DFT results

| compound | symmetry | case | theory | remark | result | experiment |
|---|---|---|---|---|---|---|
| the reaction 22 HfSi(s) + Hf(N(CH3)2)4(g) → 11 HfSi2(s) + 8 HfC(s) + 4 HfN(s) + 12 H2(g) | - | - | optB88-vdW//rev-vdW-DF2 | this method missed its lab check, putting depositions too far uphill | electronic contribution to the reaction energy -9.53 eV; Gibbs free energy of reaction at 200 °C and 1 bar partial pressure of each gas -18.18 eV; Gibbs free energy of reaction at 300 °C and 1 bar partial pressure of each gas -19.36 eV; Gibbs free energy of reaction at 400 °C and 1 bar partial pressure of each gas -20.61 eV | - |
| aqueous cleavage of the Si-P bond of SiH2(OH)-PH2 (a cluster model of phosphorus-doped silicon) by F⁻ with NH4⁺ | - | reactants plus 3 explicit H2O, preformed etchant complex conc. 1 M, associative mechanism | ωB97M-V/SMD//B3LYP-D4 | this method missed its lab check | gas-phase electronic energy term in the Gibbs free energy barrier ΔG‡ at 25 °C 0.5 kJ/mol; implicit solvation contribution to the free energy barrier at 25 °C -9.5 kJ/mol; vibrational zero-point term in the activation Gibbs energy at T = 25 °C 4.2 kJ/mol; ΔH‡_thermal (25 °C, excl. ZPE) 0.8 kJ/mol; entropic contribution (−TΔS‡) to the Gibbs free energy of activation at 25 °C 47.0 kJ/mol | - |
| gas-phase reaction Ti(N(CH3)2)4 + cyclo[NHSiH2NHSiH2] → Ti(NHSiH2NHSiH2N(CH3)2)(N(CH3)2)3 | - | second reactant: a molecular model of a silazane ring of two Si; surface modeled: silicon nitride | PW6B95-D3(BJ)//ωB97X-D3(BJ) | not checked against measurements; a structure keeps a stray imaginary mode | ΔH_rxn at 298 K -112.8 kJ/mol | - |
| amorphous InGaZnO₄ quenched at 3 K/ps | - | Zn atom (bonded to 5 O; 3.58 Å from the defect) at an O vacancy holding one H (charge -1; as H on metal; the missing O was bonded to 2 In and 2 Zn; nearest metals In at 1.7 Å, Zn at 1.9 Å, In at 2.1 Å, Zn at 2.4 Å and Ga at 3.4 Å) | r2SCAN | not checked against measurements; a learned potential made the glass; it may ionize in a larger cell; metals trap two of the electrons, and in HSE06 such forms are almost never as stable as charge +1; without the cell's charged background, about 0.2 eV higher per unit of positive charge; with the core hole its sign may differ | initial-state Zn 1s binding energy relative to the average for zinc in the defect-free film 0.00 eV; change in the atom's initial-state Zn 1s binding energy on introducing the defect 0.15 eV | - |
| Hf₀.₅Zr₀.₅O₂ in the tetragonal P42/nmc phase | - | polar-phase (101) in-plane lattice, ε∥ = 0%, this phase in its lowest-energy epitaxial orientation, single quasirandom Hf₁₆Zr₁₆O₆₄ supercell | HSE06 on r2SCAN+rVV10 geometries | the same calculation in r2SCAN+rVV10 missed its lab check | relative energy with respect to the ferroelectric Pca2_1 film 55.6 meV per formula unit | - |
| a Si dangling bond (backed by one Ge, one O and one Si) near the interface of HfO2/SiO2 on Si0.5Ge0.5(001) strained to Si | - | 0.4 Å into the Si0.5Ge0.5 from interface 4, the lower (001) face of Si0.5Ge0.5 against SiO2, total charge 0, reaction: Si-H + H2O → Si-OH + H2 | r2SCAN + harmonic transition-state theory | one path at one site in one model; the products have a lower arrangement; only H's modes are counted; no tunnelling; not checked against measurements | reverse-rate isotope ratio, H over D, at T = 125 °C 2.2; reverse-rate isotope ratio, H over D, at T = 400 °C 2.0 | - |
| IrAl | Pm3̄m, cubic | - | RPBE on r2SCAN geometries | - | formation energy from the elements -0.92 eV per atom | formation enthalpy -0.961 eV per atom (by direct synthesis calorimetry) |
| baddeleyite-type hafnium oxide | - | N–vacancy complex (N_{O}–V_{O}), on O bonded to 4 Hf at 2.20 Å on average and O bonded to 4 Hf at 2.20 Å on average, magnetization 1 μB per cell at charge 0 and 0 μB per cell at charge -1, not the lowest-energy form at charge 0 | r2SCAN | the host also self-traps holes; such values missed their lab check | emission FWHM at 0 K for hole capture in charge state -1 0.47 eV | - |
| SiH₃Cl adsorbed on (100)-oriented, Co/Si-terminated CoSi after prior adsorption of 4.3 PF₃ per nm² | - | surface cell area 1.17 nm² | rev-vdW-DF2 | it may split as it lands | q_ads (Bader) 0.02 e; adsorption-induced work function change 0.17 eV; maximum harmonic vibrational wavenumber of the adsorbate 2161 1/cm | - |
| bare rutile TiO2(110) | - | etch step *OH + *OH → *O + H2O(g) (H2O forming from OH and a neighbouring OH; once the site has reacted with 2 HCl), 1.15 nm² cell | transition-state theory on RPBE//r2SCAN+rVV10 | not checked against measurements; sensitive to the slab's thickness; the initial surface may have a lower form | log10 of the rate constant of the barrier-crossing step at 25 °C, with k in s⁻¹ -5.0; log10 of the rate constant of the barrier-crossing step at 250 °C, with k in s⁻¹ 2.8; log10 of the rate constant of the barrier-crossing step at 600 °C, with k in s⁻¹ 6.9 | - |
| bond scission NH₃(a) → NH₂(a) + H(a) on Ru(101̄5) with an ethylbenzene adlayer of 1.8 molecules/nm² | - | 1.69 nm² cell, PhEt: ethylbenzene | rev-vdW-DF2 | not checked against measurements | reaction energy E_rxn, non-interacting separate adsorbates -0.76 eV | - |
| layered hexagonal (held flat) Al0.75Sc0.25N with O on 6.25% of the anion sites and compensating vacancies on 2.08% of the cation sites | - | clamped to the wurtzite phase's (0001) plane at +3% biaxial strain, one quasi-random Al35Sc12N45O3 cell | HSE06 on r2SCAN+rVV10 geometries | not checked against measurements | energy difference from the wurtzite film, E − E_film(wurtzite) 111.5 meV per formula unit | - |
| α-cristobalite SiO2(101) with 4.9 single silanols per nm² | - | reaction O-Mn(C5H5)* + H2S → O-Mn(SH)* + CpH (co-reactant's ligand exchange; following O-H* + MnCp2 → O-Mn(C5H5)* + CpH; the grafted Mn is bonded to one O and one OH of the surface), 1.63 nm² cell | RPBE//r2SCAN+rVV10 | not checked against measurements; the reference surface isn't in its lowest form; the reference surface relaxed to a lower form | energy of adsorption before reaction, with negative values for bound states 0.06 eV; overall reaction energy, from separated reactants to separated products -0.34 eV; energy of reaction from isolated reactants to adsorbed products, before any product desorbs -0.52 eV; product desorption energy 0.19 eV | - |
| the reaction Ta(CH3O)4(NH3)* → Ta(CH3O)4(NH2)* + H* on N-terminated ε-TaN(10-11) | - | - | rev-vdW-DF2 | this method puts whole depositions too far uphill; a bond is so stretched that an adsorbate may be little more than its pieces | reaction energy E_rxn, non-interacting separate adsorbates -0.91 eV | - |
| amorphous In-Zn oxide (In:Zn = 1:1) | - | O atom (bonded to 3 In and 1 Zn; 3.47 Å from the defect) at an O vacancy (charge 0; the missing O was bonded to 3 In and 1 Zn; nearest metals Zn at 1.6 Å, In at 2.0 Å, In at 2.0 Å, In at 2.9 Å and In at 3.1 Å) | r2SCAN | such values missed their lab check; a learned potential made the glass | ¹⁷O NMR quadrupolar coupling parameter C_Q -2.55 MHz; asymmetry ηQ of the quadrupole coupling tensor 0.20 | - |
| diffusion of the N self-interstitial along the Σ5 (001) twist grain boundary in rock-salt TiN | - | - | r2SCAN | not checked against measurements | defect segregation energy, E_seg, from the TiN bulk to the boundary (negative for attraction) -5.72 eV | - |
| stack of two antiparallel PtS₂ monolayers slipping from the AbC AcB to the AbC BaC stacking sequence | - | 8 GPa out-of-plane compression, bottom-to-top site notation, anions capitalized | optB86b-vdW | not checked against measurements; this method probably binds layers somewhat too strongly | interlayer sliding barrier 82.00 meV per unit cell; sliding energy barrier per unit area 7.539 meV/Å² | - |
| NiSi₂ (nickel disilicide) | Fm3̄m, cubic | Hf diffusion by exchange with a vacancy, on the Ni sublattice, in a pair with one Ni vacancy | RPBE on r2SCAN geometries | not checked against measurements; activation energies built on it missed their lab check | activation energy for migration in three dimensions 2.92 eV; highest saddle-point energy for solute jumps, relative to the most stable solute–vacancy pair 2.92 eV | - |
| a-Al₂O₃/a-InGa₃Zn₂O₈ stack | - | O atom (bonded to 4 Al at 1.94 to 2.17 Å; 2.7 Å from the defect's centre; 2.0 Å into the amorphous Al2O3 from the interface) at an O vacancy (charge +2; 1.9 Å into the amorphous Al2O3 from the interface) in a stack | r2SCAN ΔSCF on HSE06 geometries | atoms' shifts narrowly missed their lab check; one small model of the interface | core-level shift (CLS) of O 1s from its mean binding energy inside the pristine (defect-free) amorphous Al₂O₃ 0.95 eV | - |
| W-for-Ru substitution at the CSL interface of RuAl(110) and WC-type TaN(0001) (Ta-terminated) | - | 1 solute per 1.51 nm², 6:10 surface unit cell match, twist angle 24.7°, TaN strain 1.6% and -0.5% | PBEsol | the same calculation in r2SCAN missed its lab check; an idealized interface, with no sites tried inside the TaN; the conductor would break within itself first | Rice-Wang embrittlement energy per solute atom, signed negative for embrittlers and positive for cohesion enhancers, solute ending up on the TaN fracture surface 1.18 eV | - |
| H abstraction from HCHO* forming HCO* and H* on Rh(111) functionalized with 1.9 acac per nm² | - | 1.57 nm² cell, acac: acetylacetonate | r2SCAN+rVV10//rev-vdW-DF2 | the same calculation in rev-vdW-DF2 missed its lab check on clean surfaces' barriers; any barrier to entering the layer is left out; the slab's lower magnetic state isn't used | transition-state energy relative to the gas-phase reactant -1.25 eV | - |
| pristine (010) facet of β-phase Ga₂O₃ | - | N atom (bonded to 2 C and Hf, and to Ga of the surface; N-C 1.49 to 1.50 Å, N-Hf 2.20 Å, N-surface Ga 2.02 Å) of intact adsorbed HfCp(NMe2)3, surface coverage 0.73 nm⁻² | r2SCAN on r2SCAN+rVV10 geometries | the surface is metastable, as it has a lower form; partly dissociated, with a bond stretched by over 18%; a bond of the surface opens | Bader charge on N in the ground state -1.26 e; Bader charge on core-ionised N, counting the hole's positive charge -1.19 e; Bader electron gain ΔN of the adsorbate in response to core ionization (overestimates the transferred charge) 0.28 | - |
| InAs (indium arsenide) | F4̄3m, cubic | tensile axis ∥ [211], all other σij = 0 | r2SCAN | - | tensile stress (true) at 15% extension 9.55 GPa; tensile stress (true) at 17.5% extension 10.2 GPa; tensile stress (true) at 20% extension 10.5 GPa; tensile stress (true) at 21.2% extension 10.4 GPa; tensile stress (true) at 22.5% extension 9.99 GPa | - |
| oxygen interstitial defect in a-Ga-Zn-O, Ga/Zn = 2/1 | - | at a site where it rests at charge 0 as a peroxide ion, with O bonded to Ga at 1.95 Å, Zn at 2.03 Å, Ga at 2.03 Å, and O bonded to Ga at 1.99 Å, Zn at 2.22 Å, Fermi level at the conduction band minimum, against ½O2 | HSE06 (relaxed in HSE06) | a learned potential made the glass; not checked against measurements, and a related check on crystals missed; one site in one model; a lower form of another sort isn't counted | defect formation energy E^f[X^q] for q = -1 0.29 eV | - |